At the LDA level, delafossite AgInO2 shows a mean atomic volume of 14.1 Å³ per atom. As measured, it has a volume of 14.63 Å³/atom (diffraction). According to r²SCAN, CoNiPAs (Pmm2) (at 16 GPa) has a maximum first-shell bond length around cobalt of 2.501 Å and a volume change of -7.296 %.